Q: What does LDA give for WVTe4 (Cm, monoclinic)?
A: The near-Fermi-level density of states (DOS, window half-width ≈ 0.2 eV) is 0.446 states/eV per atom.

Q: What does PBEsol give for YPdGeSi (Cmcm, orthorhombic)?
A: The average volume per atom is 18 A^3/atom.

Task: estimate the PET-OMat-S (machine-learned potential) result for Ti2WAl2 (C2/m, monoclinic) (-1.2% biaxial strain in the (001) plane).
Answer: average volume per atom 16 A^3/atom

Q: What does LDA give for RuAuP (F-43m, cubic)?
A: The formation energy is 0.0 eV/atom.

Q: What does PBEsol+SOC give for L12 Ni3Sn (Pm-3m) (+1% biaxial strain in the (001) plane) (remark: doubtful: the average over energy may be far from the value at the Fermi level itself, and can even change the other way)?
A: The near-Fermi-level density of states (DOS, window half-width ≈ 0.2 eV) is 0.700 states/eV per atom.

Task: estimate the r2SCAN result for AgCo2Sn4 (R-3m, rhombohedral) (remark: doubtful).
Answer: near-Fermi-level density of states (DOS, window half-width ≈ 0.2 eV) 0.526 states/eV per atom

Q: What does PBEsol give for PbBi2O4 (C2/m, monoclinic)?
A: The formation energy is -1.1 eV/atom.

Task: estimate the MACE-MPA-0 (machine-learned potential) result for YFeTl5 (I4/mmm, tetragonal).
Answer: average volume per atom 25 A^3/atom

In experiments on ZnTe (F-43m), the Poisson's ratio is 0.3 (isotropic average of measured elastic constants), the longitudinal speed of sound is 3.8 km/s (298 K) and the Debye temperature is 225 K (from low-temperature elastic constants, on a single crystal).
Task: estimate the Stillinger-Weber (force field) result for wurtzite zinc telluride (P63mc, hexagonal).
Answer: elastic stiffness coefficient c44 18.49 GPa, Poisson's ratio (Voigt–Reuss–Hill average) 0.327, longitudinal sound speed in the polycrystalline material 3.719 km s⁻¹, polycrystalline transverse sound velocity 1.887 km s⁻¹ and Debye temperature (elastic) 206.5 K

Q: What does PET-MAD-S 1.6 (machine-learned potential) give for Au8Pb2Sb (C2/m, monoclinic)?
A: The formation energy is 0.0 eV/atom.

Q: What does PBEsol+DMFT give for gillespite-type SrCrSi4O10?
A: The long-time d-shell moment in the paramagnet (maximum over sites) is 3.900 Bohr magnetons and the instantaneous d-shell moment (maximum over sites) is 3.957 Bohr magnetons.

Measurements on Mo3Pt (Pm-3n) at ambient pressure find a volume of 15.50 Å³/atom (diffraction).
Task: estimate the AM05 result for A15 Mo3Pt (Pm-3n, cubic) (at 10 GPa).
Answer: average volume per atom 15 A^3/atom

As measured, FeSi (P213) has a band gap of 0.07 eV (cubic B20, single crystal, infrared reflectivity).
Task: estimate the HSE06 result for ε-FeSi (P213).
Answer: theoretical band-gap energy 1.5 eV

Task: estimate the HISS result for ordered ZnS0.5Se0.25Te0.25 (Pm, monoclinic) (-2.4% biaxial strain in the (001) plane, other dimensions held).
Answer: theoretical lowest direct band-gap energy E_dir 2.075 eV

Q: What does rSCAN give for RbBiV2O6 (I-42m, tetragonal)?
A: The net magnetization is 0.2 μ_B/atom.

Q: What does MACE-MPA-0 (machine-learned potential) give for VAl4 (Im-3m, cubic)?
A: The average volume per atom is 20 A^3/atom.